Calculated properties

SOGGA11 gives δ′-Ti2N (I41/amd) (-2% biaxial strain in the (100) plane) a calculated band gap of 0.00 eV.

SCAN gives Y₂Cs₂S₃Te (P3m1) (under biaxial strain of -3% in the (0001) plane) a calculated minimum direct energy gap of 1.637 eV.

optB88-vdW gives PdHfHg (P4/nmm) (remark: doubtful: it includes the strain energy of another functional's geometry) an enthalpy of formation of -0.36 eV per atom.

DFT-r2SCAN predicts that Al₄SrS₇ (C2/c) (uniaxial [010] strain of -2%) has a volume of 24.1 Å³ per atom.

N12 gives stannite SnZnCu₂S₄ (uniaxially strained by +2.25% along [100], zero transverse strain) (remark: without LO-TO splitting) an ω_max(Γ) of 339 1/cm. As measured, unstrained SnZnCu2S4 (I-4) has a highest zone-centre phonon of 352 cm⁻¹ (single crystal, polarised Raman scattering).

SCAN+rVV10 gives Cs4OBrI (I4mm) an enthalpy of formation of -1.69 eV per atom.

rigid-ion Morse (force field) predicts that Sc₂MgGeO₆ (P3̄m1) (under biaxial strain of -0.8% in the (0001) plane) has a volume of 12.3 Å³ per atom.

DFT-r2SCAN gives CuIr2 (P-3m1) a room-temperature resistivity of 6.2 uOhm cm.

DFT-PBEsol gives scheelite-type YVO4 (I41/a) (-2% uniaxial strain along [001]) (remark: without LO-TO splitting) an ω_max(Γ) of 834 1/cm. As measured, unstrained YVO4 (I41/a) has a highest zone-centre phonon of 829.4 cm⁻¹ (Raman scattering).

PBEsol on HSE06 bands with spin–orbit coupling gives wurtzite ZnS (uniaxial [11̄00] strain of -3%) a direction-averaged μe at 300 K of 447.8 cm² V⁻¹ s⁻¹, an electron mobility parallel to the applied stress at 300 K of 419.4 cm² V⁻¹ s⁻¹, an electron mobility μe at 300 K averaged over directions normal to the stress axis of 462.0 cm² V⁻¹ s⁻¹, a 300 K hole mobility μp, avg. over crystal directions of 61.96 cm² V⁻¹ s⁻¹, a hole mobility along the stress direction at 300 K of 117.4 cm² V⁻¹ s⁻¹ and a mean hole mobility transverse to the applied stress at 300 K of 34.23 cm² V⁻¹ s⁻¹. Measurements on unstrained ZnS (phase not stated) find an electron mobility of 180 cm²/(V s) (300 K, high-purity). Measurements on unstrained ZnS (β, zincblende, F-43m) find a hole mobility of 10 cm²/(V s).

DFT-r2SCAN gives cubic AlAs (under biaxial strain of -1.5% in the (001) plane) (remark: without LO-TO splitting) an ω_max(Γ) of 368 1/cm. In experiments on unstrained AlAs (zinc blende, F-43m), the highest zone-centre phonon is 363 cm⁻¹ (Raman).

DFT-HSE06 gives AgPdY₂ (P4/mmm) (+2% biaxial strain in (110), no Poisson relaxation) a wavenumber of the lowest-lying optical phonon at the Brillouin zone centre (negative if imaginary) of 70.04 1/cm.